DFT results

With revPBE+D3(BJ), we obtain for InNaSe2 [R-3m] (remark: without LO-TO splitting) a highest zone-center phonon frequency of 217 cm⁻¹.

Calculations on Ge2SeTe [Cm] (Cm atomic arrangement with 56% mixed pairs) with r²SCAN yield a volume of 26 Å³ per atom.

With GGA-PBE, we obtain for Al2MgCGe [P3m1] (uniaxial [0001] strain of +1.2%) a density of states within about 0.2 eV of the Fermi level of 0.213 states/eV per atom, an energy relative to the unstrained cell of 0.703 meV/atom and a uniaxial stress, positive in tension of 1.088 GPa.

Calculations on Pd6GeSi2 [P-62m] with LDA yield a volume of 14 Å³ per atom.

With GGA-PBEsol, we obtain for AsO2 [P4_2/mnm] a volume of 11 Å³ per atom. In experiments on AsO2 (Pnma), the volume is 13.63 Å³/atom (diffraction).

With r²SCAN, we obtain for Sn3GeO4 [Cm] (remark: doubtful: it includes the strain energy of another functional's geometry) a formation energy of -1.3 eV per atom.

With GGA-PBEsol, we obtain for AlScLa2O6 [P4/mmm] (under 3 GPa) a hole mass (harmonic mean over directions) of 0.745 m_e.

Calculations on Ag3Zn3AsP2 [P-6] with GGA-PBE (remark: doubtful: it includes the strain energy of another functional's geometry) yield a formation energy of 0.2 eV per atom.

Calculations on NaH6SeO6F [R3] with GGA-PBE yield a mean electron effective mass of 0.90 electron masses.

With GGA-PBE, we obtain for ZrCe2O6 [I4/mmm] an energy relative to the Immm structure of 6.66 meV/atom.

With EAM (force field), we obtain for Al3NiAg [R3m] an elastic constant C44 of 30.85 GPa, a Poisson's ratio (Hill average) of 0.344, a longitudinal speed of sound in a polycrystal of 5.220 km/s, a transverse speed of sound in a polycrystal of 2.543 km/s and an elastic Debye temperature of 339.5 K.

With MACE-MPA-0 (machine-learned potential), we obtain for SnTiBa2O6 [P4/mmm] (+1% isotropic strain within the (110) plane) a volume of 14 Å³ per atom.

With LAK, we obtain for KCsNO8I [I-4m2] (remark: doubtful: the average over energy may be far from the value at the Fermi level itself, and can even change the other way) a density of states within about 0.4 eV of the Fermi level of 0.638 states/eV per atom.

With LDA, we obtain for MoWSe4 [P-6m2] ((0001)-plane biaxial strain: +2.4%, cell clamped out of plane) a lowest optical phonon at the zone centre (negative if imaginary) of 25.02 cm⁻¹.

Calculations on cubic perovskite ZnRbF3 [Pm-3m] (+1% isotropic strain within the (110) plane) with PET-OMAD-S (machine-learned potential) yield a volume of 14 Å³ per atom. Experimentally, unstrained ZnRbF3 (P63/mmc) has a volume of 14.50 Å³/atom (diffraction).

With rev-vdW-DF2, we obtain for Ge2SbGaTe5 [P3m1] ((0001)-plane biaxial strain: +2%, cell clamped out of plane) (remark: doubtful) a density of states within about 0.2 eV of the Fermi level of 0.288 states/eV per atom.

Calculations on ReW2 [Fmmm] ((001)-plane biaxial strain: +2%, cell clamped out of plane) with GGA-PBEsol yield a mean distance to the nearest neighbour of 2.717 Å, a shortest distance from Re to its first shell of neighbours of 2.717 Å and a longest distance from Re to its first shell of neighbours of 2.769 Å.

With PBE+U, we obtain for VBiCs2O4 [C2] a computed band gap of 1.7 eV.

Calculations on NbTaTi2Si4 [Pmm2] with PET-MAD-S 1.6 (machine-learned potential) yield a formation energy of -0.4 eV per atom.

Calculations on zinc blende GaP [F-43m] ((110)-plane biaxial strain: +2%, cell clamped out of plane) with PW91 (remark: without LO-TO splitting) yield a highest zone-center phonon frequency of 340 cm⁻¹. Measurements on unstrained GaP (zinc blende, F-43m) find a highest zone-centre phonon of 367.3 cm⁻¹ (300 K, Raman scattering).

Calculations on MoW3 [P2/m] with GGA-PBE yield a volume of 16 Å³ per atom.

With LDA, we obtain for Al2CuNi [P4/mmm] a formation energy of -0.5 eV per atom.

With GFN1-xTB (tight binding), we obtain for BN [Fmm2] (+1.2% isotropic strain within the (010) plane) an energy relative to the unstrained cell of 8.635 meV/atom and a mean in-plane stress, positive in tension of 12.07 GPa.

Calculations on KBiHf2O6 [Pmm2] with PW91 yield a computed smallest direct gap of 3.434 eV.